Computed values

* half-Heusler YNiSb: WC calculated energy gap 0.33 eV
* LaRh2B2P (I4/mmm): r2SCAN-L calculated energy gap 0.00 eV
* Cs5AuO2Te (P4/mmm): RS-DDH calculated energy gap 3.20 eV
* SnO (Pca21), at 6 GPa: HISS calculated energy gap 2.04 eV; vs experiment: SnO (P4/nmm) at ambient pressure: band gap 0.7 eV